Ge2Sc2Se5 (P-3m1), two-dimensional crystal, 1 layer thick
functional: rev-vdW-DF2
formation energy per atom: -1.00 eV atom⁻¹

MoTe2 (P2_1/m)
functional: PET-OMAD-S (machine-learned potential)
remark: doubtful: it includes the strain energy of another functional's geometry
formation energy per atom: -0.23 eV atom⁻¹
experimental value: formation enthalpy = -84 kJ/mol (powder, 298.15 K, quoted from O'Hare and Hope)

BaSrFe4P3Br3 (Amm2)
functional: PET-OMat-S (machine-learned potential)
formation energy per atom: -0.63 eV atom⁻¹

MgGeO3 (Cm)
functional: PBE+D3(BJ)
remark: doubtful: it includes the strain energy of another functional's geometry
formation energy per atom: -1.99 eV atom⁻¹
experimental value: MgGeO3 (phase not stated): formation enthalpy = -1208.3 kJ/mol (298 K)

AlAuSe2 (Pmn2_1)
functional: PBE+D3(BJ)
formation energy per atom: -0.35 eV atom⁻¹

NbTa5O9Se3 (P31m)
functional: MACE-MPA-0 (machine-learned potential)
remark: doubtful: it includes the strain energy of another functional's geometry
formation energy per atom: -1.91 eV atom⁻¹

Al3InAs2Sb2 (Pmm2)
functional: PET-MAD-S 1.6 (machine-learned potential)
formation energy per atom: -0.36 eV atom⁻¹

SrCa (P4/mmm)
functional: SCAN
remark: doubtful: it includes the strain energy of another functional's geometry
formation energy per atom: 0.01 eV atom⁻¹

MnP-type NiSi (Pnma)
functional: DFT-PBEsol
remark: doubtful: it includes the strain energy of another functional's geometry
formation energy per atom: -0.58 eV atom⁻¹
experimental value: formation enthalpy = -86.3 kJ/mol

SnSi3CGe3 (Amm2)
functional: DFT-r2SCAN
formation energy per atom: 0.21 eV atom⁻¹

AlH3 (R-3c)
functional: PET-OMAD-S+D3(BJ) (machine-learned potential)
formation energy per atom: -0.04 eV atom⁻¹
experimental value: formation enthalpy = -9.899 kJ/mol (powder, DSC)

Sc3In2N5 (C2/m)
functional: PET-OMat-S (machine-learned potential)
formation energy per atom: -1.04 eV atom⁻¹

Al3Ga5N3Sb5 (P3m1)
functional: SevenNet-0 (machine-learned potential)
remark: doubtful: it relaxed to a cell whose proportions differ from the given one's by over 8%
formation energy per atom: 0.00 eV atom⁻¹

Al4ScYN6 (Cm)
functional: DFT (LDA)
remark: doubtful: it includes the strain energy of another functional's geometry
formation energy per atom: -1.74 eV atom⁻¹

AlGaNP (P3m1)
functional: optB86b-vdW
remark: doubtful: it includes the strain energy of another functional's geometry
formation energy per atom: -0.52 eV atom⁻¹

ordered Na1.5Li1.5Sb (P3m1)
functional: DFT-PBE
formation energy per atom: -0.48 eV atom⁻¹